Computed values

CePO4 (P21/c)
functional: vdW-DF3-opt2
total magnetic moment per atom: 0.2 μ_B/atom

Zr2Ag (I4/mmm)
functional: vdW-DF3-opt2
cell parameter a: 3.232 Å
lattice constant c: 12.013 Å
experiment: a = 3.246, c = 12.004 Å (MoSi2 type)

Heusler Ni2HfGa
functional: r2SCANh
total magnetic moment per atom: 0.1 μ_B/atom

Cd3As2 (I41/acd)
functional: SCAN
V/N: 26 A^3/atom
experiment: volume 25.36 Å³/atom (100 K, diffraction)

chalcopyrite ZnSiP2, at the r2SCAN+rVV10 geometry
functional: DFT-r2SCAN
optical permittivity ε_opt: 9.49
experiment: electronic permittivity 9.4 (in the basal plane)

Cs2HgSn3S8 (P2_12_12_1)
functional: DFT-r2SCAN
cohesive energy (E_c): 3.24 eV per atom

EuCd2P2 (P-3m1)
functional: DFT-PBE
V/N: 23 A^3/atom

Ba3GeS5 (Pnma)
functional: B3LYP
cell parameter a: 12.387 Å
cell parameter along the b axis: 9.655 Å
lattice constant c: 8.915 Å
experiment: a = 12.053, b = 9.55, c = 8.598 Å (296 K, diffraction, on the paper's own axes)

Li4GeS4 (Pnma)
functional: BEEF-vdW
enthalpy of formation: -1.1 eV per atom

AgAsSe2 (R-3m)
functional: r2SCANh
V/N: 21 A^3/atom
experiment: volume 22.54 Å³/atom (diffraction)

tetragonal Cd3P2
functional: PBE0
enthalpy of formation: -0.1 eV per atom
experiment: formation enthalpy -100.9 kJ/mol (298 K)

calciotantite (CaTa4O11)
functional: r2SCAN+rVV10, corrected for spin-orbit coupling
enthalpy of formation: -3.2 eV per atom

fluorite UO2
functional: HSEsol
second-order elastic constant C33: 411 GPa
second-order elastic constant C44: 76.7 GPa
second-order elastic constant C66: 76.7 GPa
experiment: C44 64.1 GPa (cubic, single crystal, 298 K)

FeSi2 (Cmce)
functional: DFT-r2SCAN
cell parameter a: 9.815 Å
cell parameter along the b axis: 7.704 Å
lattice constant c: 7.755 Å
experiment: a = 9.877, b = 7.814, c = 7.83 Å (beta, orthorhombic, Cmce setting, powder XRD, on the paper's own axes)

ZnCr2O4 (Fd-3m)
functional: PBE+U
bulk elastic modulus: 174 GPa
experiment: bulk modulus 183.1 GPa (spinel)

YNiAl2 (Cmcm)
functional: r2SCAN+rVV10
V/N: 18 A^3/atom

green phase BaY2CuO5
functional: DFT-r2SCAN
site-resolved spin magnetic moment of Cu: 0.63 μB
experiment: ordered moment 0.55 μB (orthorhombic Pnma, for Cu, neutron diffraction)

K2Mn(SO4)2·2H2O (P-1)
functional: r2SCAN+U
enthalpy of formation: -1.7 eV per atom
experiment: K2Mn(SO4)2(H2O)2 (phase not stated): formation enthalpy -743.7 kcal/mol (298 K)

α-P4S3 (Pnma)
functional: rev-vdW-DF2
cell parameter a: 10.420 Å
cell parameter along the b axis: 9.530 Å
lattice constant c: 13.588 Å
experiment: a = 10.456, b = 9.548, c = 13.625 Å (diffraction, on the paper's own axes)

antifluorite Mg2Sn
functional: r2SCAN+rVV10
cohesive energy (E_c): 2.63 eV per atom

Y3Ga5O12 (Ia-3d)
functional: rev-vdW-DF2
V/N: 12 A^3/atom
experiment: volume 11.55 Å³/atom (diffraction)

pyrite-type SiP2 (Pa-3)
functional: HSEsol
cell parameter a: 5.663 Å
experiment: a = 5.707 Å (298 K, diffraction)

LiYbW2O8 (P2/c)
functional: DFT-r2SCAN
cohesive energy (E_c): 6.17 eV per atom

fcc Sr
functional: vdW-DF2
cell parameter a: 6.017 Å
experiment: a = 6.06 Å (fcc, 298 K)

Gd2CuO4 (I4/mmm)
functional: PBE0
remark: in its own antiferromagnetic order
total magnetic moment per atom: 0.0 μ_B/atom

AlB2-type TaB2
functional: DFT-PBE
aggregate shear modulus: 196 GPa
E (polycrystalline average): 484 GPa
isotropic Poisson's ratio: 0.235
second-order elastic constant C11: 596 GPa
second-order elastic constant C12: 142 GPa
second-order elastic constant C13: 208 GPa
experiment: shear modulus 228 GPa (powder), Young's modulus 550 GPa

chalcopyrite ZnSiAs2 (I-42d)
functional: DFT-HSE06
static dielectric constant κ: 12

γ-CuBr (F-43m), on the r2SCAN structure
functional: HSE06 with spin-orbit coupling
computed E_g^dir: 2.14 eV
experiment: band gap 2.94 eV (cubic, 300 K, direct)

η-carbide-type Ti4Ni2O
functional: r2SCAN+D3
aggregate shear modulus: 102 GPa
E (polycrystalline average): 259 GPa
isotropic Poisson's ratio: 0.272
second-order elastic constant C11: 322 GPa
second-order elastic constant C12: 124 GPa
second-order elastic constant C13: 124 GPa
experiment: Ti4Ni2O (phase not stated): Young's modulus 261.9 GPa (reaction phase in brazed joint, nanoindentation)

Ta4AlC3 MAX phase
functional: optB86b-vdW
remark: the same as without the splitting, since it is a metal in optB86b-vdW
maximum Gamma-point phonon wavenumber with the LO-TO correction: 715 cm-1

B1 PbS
functional: DFT-HSE06
enthalpy of formation: -0.6 eV per atom
experiment: formation enthalpy -100 kJ/mol (298 K)

Ca3Fe2Si3O12 (Ia-3d)
functional: HSEsol
second-order elastic constant C33: 297 GPa
second-order elastic constant C44: 85.1 GPa
second-order elastic constant C66: 85.1 GPa
experiment: C44 85 GPa (andradite, garnet, single crystal, 298 K, 96 mol% andradite)